Within DFT (r2SCAN), a (010) slab of Li3VO4 (Pmn21) is found to have a surface energy of 0.51 J m-2.
Within DFT (r2SCAN), HfFeSi3 (Immm) is found to have a formation energy from the elements of -0.46 eV/atom.
Within r2SCAN+rVV10, Y4FeAs4O (I4mm) is found to have a mean atomic volume of 21.2 Å^3/atom.
Within the RPA on formation and cohesion (on r2SCAN's orbitals), BaAgSb (P-6m2) is found to have a RPA energy of formation ΔE_f of -0.88 eV/atom and a RPA atomization energy per atom of 3.30 eV/atom.
ZnFeVO4 (Imma) was studied in r2SCAN+U, where its net magnetization equals 0.43 μB per atom.
Sr2CuO3 (Immm) was studied in r2SCAN+U, where its mean atomic volume equals 14.5 Å^3/atom. In experiments on it, the volume is 14.54 Å³/atom (diffraction).
Within DFT (PBEsol), MnCrTa2N2 (P4mm) is found to have an incompressibility of 325 GPa.
Ca5Cr3O13 (P63/m) was studied in DFT (r2SCAN), where its crystallographic density D_x equals 3.32 g/cc, its E_hull (compound itself excluded from the hull) equals 32 meV atom⁻¹, its cohesive energy (E_coh) equals 5.43 eV/atom and its DOS at the Fermi level equals 0.49 per eV per atom.